Formula & Symmetry & Case & Functional & Remark & Highest zone-center phonon frequency [cm-1] & measured \\
\hline
Cu2CdSnTe4 & I-42m & +1.6% uniaxial strain along [001], other dimensions held & r²SCAN & without LO-TO splitting & 183 & unstrained Cu2CdSnTe4 (I-42m): highest zone-centre phonon 196 cm⁻¹ (powder, Raman) \\
InAlSe$_{3}$ & No. 12 & at 3 GPa & HSE06+D3(BJ) & without LO-TO splitting & 418 & - \\